Simulation summary

Within PBEsol, Ca₆NiSb₂ (P6̄2m, #189) is found to have a mean atomic volume of 28.6 Å3/atom.
Within HSE06, nickel pyrovanadate (Ni₂V₂O₇) (C2/m, #12) is found to have a mean atomic volume of 11.8 Å3/atom. Measurements on Ni2V2O7 (P21/c) find a volume of 11.33 Å³/atom (diffraction).
Within PBEsol, Ca₆Sc₂Cu₃Au₅ (I4mm, #107) is found to have a mean atomic volume of 21.2 Å3/atom.
Within PET-OMat-S (machine-learned potential), Pb5SnSeS5 (Pm) is found to have a mean atomic volume of 27.3 Å3/atom.
Within PBEsol, TaV3O10 (P1) is found to have a mean atomic volume of 10.8 Å3/atom.
HfZrO (P2/m) was studied in PBEsol, where its mean atomic volume equals 15.2 Å3/atom.
Ta2NiGe (P21/m) was studied in MACE-MPA-0 (machine-learned potential), where its mean atomic volume equals 15.3 Å3/atom.
TiWPt₂Si₄ (P2/m, #10) was studied in PET-OMat-S (machine-learned potential), where its mean atomic volume equals 15.0 Å3/atom.
MgLa₃Al₂ (P4/mmm, #123) was studied in PBEsol, where its mean atomic volume equals 27.5 Å3/atom.
Within WC, Mg₃HgTe₄ (P4̄3m, #215) is found to have a mean atomic volume of 34.1 Å3/atom.
Within r2SCAN, Hf₂MnRh (P4/mmm, #123) is found to have a mean atomic volume of 16.2 Å3/atom.
Within PBEsol, NiAg₅Au₂In₁₆ (I222, #23) is found to have a mean atomic volume of 21.3 Å3/atom.